Computed values

Crystal  Space group  Case  experiment  Method  Remark  Result
RbTlO2  R-3m  -  -  r2SCAN+rVV10  -  ρ_calc 8.08 g/cc; decomposition energy (negative if stable) -84 meV per atom; cohesion energy 3.41 eV atom⁻¹
CeIr5  P6/mmm  -  -  PBE  -  magnetization M 0.00 μB per atom
Heusler Ni2NbSn  -  -  -  r2SCAN  -  magnetization M 0.00 μB per atom
LiMgGaH6  P-1  -  -  r2SCAN  -  magnetization M 0.00 μB per atom
kalsilite (KAlSiO4)  P63  -  -  HSE06  -  calculated smallest direct band-gap energy Eg,dir 6.43 eV
TiV2Sn  Fm-3m  -  -  r2SCAN  -  formation energy -0.32 eV atom⁻¹
Ca2V3O8  C2/m  -  -  r2SCAN+U  the magnetic order is undecided  max. atomic moment 0.81 Bohr magnetons; spontaneous magnetization 0.22 T; energy advantage of parallel spin alignment over the best alternative arrangement 0.0 meV per magnetic atom
kappa-Ga2O3  -  -  Ga2O3 (C2/m): cohesive energy = 4.94 eV per atom (heats of formation); Ga2O3 (α (corundum), R-3c): density = 6.4762 g/cm³ (297 K, X-ray density)  r2SCAN  -  ρ_calc 6.13 g/cc; decomposition energy (negative if stable) 16 meV per atom; cohesion energy 4.91 eV atom⁻¹
NaAlSiS4  I-4  -  -  HSE06  -  calculated smallest direct band-gap energy Eg,dir 5.14 eV; ρ_calc 2.05 g/cc; decomposition energy (negative if stable) 27 meV per atom
LuHfHO3  P21  -  -  HSE06  -  calculated band gap 5.17 eV
Zr5PbBi2  Ama2  -  -  r2SCAN  -  magnetization M 0.00 μB per atom
CdF2  P63/mmc  -  -  HSE06  -  magnetization M 0.00 μB per atom
Ba2NiFeO6  R-3m  -  -  PBE+U  -  ρ_calc 6.09 g/cc
CdBeCrF4  P4/n  -  -  r2SCAN+U  -  magnetization M 0.00 μB per atom
NaNi2GeO6  C2/m  compare: mixture  -  PBE  -  equilibrium volume V0 (GGA-PBE) 12.31 Å^3/atom; formation energy ΔEf at the Perdew–Burke–Ernzerhof level -1.205 eV atom⁻¹; largest local magnetic moment in PBE 0.37 Bohr magnetons
Ti2BeSi2  Immm  -  -  PBE  -  ρ_calc 3.91 g/cc; decomposition energy (negative if stable) 18 meV per atom; cohesion energy 5.30 eV atom⁻¹; density of states at the Fermi level 0.31 per eV per atom
OsAsTe  Fdd2  -  -  r2SCAN  -  magnetization M 0.00 μB per atom
VCr2C2  Cmcm  -  volume = 9.27 Å³/atom (diffraction)  PBE  -  mean atomic volume 9.2 Å^3/atom
fluorite-type SrCl2  Fm-3m  -  band gap = 7.5 eV (Cl K and L2)  HSE06  -  calculated smallest direct band-gap energy Eg,dir 6.82 eV
TlFeF6  P-31c  -  -  r2SCAN+U  -  calculated smallest direct band-gap energy Eg,dir 3.35 eV
NaSbSe2  C2/c  -  NaSbSe2 (β, NaCl type, high-temperature modification, Fm-3m): density = 4.73 g/cm³ (X-ray density)  r2SCAN  -  ρ_calc 4.59 g/cc; decomposition energy (negative if stable) -57 meV per atom; cohesion energy 2.93 eV atom⁻¹
Lu5In3  P63/mcm  -  -  r2SCAN  -  ρ_calc 9.43 g/cc; decomposition energy (negative if stable) 7 meV per atom; cohesion energy 4.05 eV atom⁻¹; density of states at the Fermi level 1.02 per eV per atom
rock-salt ThN  -  -  formation enthalpy = -93.5 kcal/mol (single crystal, 298 K)  r2SCAN  -  formation energy -1.73 eV atom⁻¹
BaSrTa2O7  Immm  -  -  r2SCAN  -  formation energy -3.33 eV atom⁻¹